First-principles data

BYNO (Fm-3m), under uniaxial strain of -3% in the [111] direction by MACE-MPA-0 (machine-learned potential) → volume 15 Å³/atom; vs measured: unstrained Ba2YNbO6 (Fm-3m): volume 14.99 Å³/atom (diffraction)
hexagonal sodium antimonide (P6_3/mmc), under 6 GPa by PET-OMAD-S (machine-learned potential) → volume 24 Å³/atom; vs measured: Na3Sb (P63/mmc) at ambient pressure: volume 29.48 Å³/atom (diffraction)
Mo2NbZrSi4 (Pmmm) by DFT-PBEsol → volume 15 Å³/atom
B1 sodium bromide, under uniaxial strain of +3% in the [001] direction by r²SCAN+rVV10 (remark: doubtful; without LO-TO splitting) → highest zone-center phonon frequency 141 cm-1; vs measured: NaBr (Fm-3m): highest zone-centre phonon 135 cm⁻¹ (film, far-infrared transmission)
Al2Ni2CoNb (Amm2) by MACE-MPA-0 (machine-learned potential) (remark: doubtful: it relaxed to a cell whose proportions differ from the given one's by over 8%) → formation energy -0.4 eV/atom
W3Nb3C5 (Cm), ε_biax = -0.8% in the (001) plane by DFT-r2SCAN → density of states within about 0.4 eV of the Fermi level 0.400 states/eV per atom, energy relative to the unstrained cell 2.085 meV/atom, mean in-plane stress, positive in tension -3.478 GPa
simple cubic antimony by rSCAN (remark: doubtful: the k-mesh, or the interpolation on it, may be too coarse) → volume 30 Å³/atom; vs measured: volume 31.55 Å³/atom (diffraction)
VF3 (R-3c) by DFT-PBEsol → density of states within about 0.4 eV of the Fermi level 0.632 states/eV per atom, spin polarisation near the Fermi level 100 %, largest spin moment on one atom 1.876 μB
FeSr2O2I2, nanosheet by DFT-PBEsol → mean distance to the nearest neighbour 2.547 Å, height between the outermost atoms 6.557 Å, lattice constant a 4.058 Å, mean distance from the Fe site to its 4 nearest neighbours 2.029 Å
Ge2BiSb3Te8 (Cm) by HSE06@PBE (remark: doubtful: the step to a band edge, which was taken from another method's bands, may not hold here) → calculated smallest direct gap 0.522 eV
Ga6N5As (Cm) by PET-OMat-S (machine-learned potential) → formation energy -0.3 eV/atom
Y2GeHfO7 (Cm) by HSE03 → calculated band gap 5.6 eV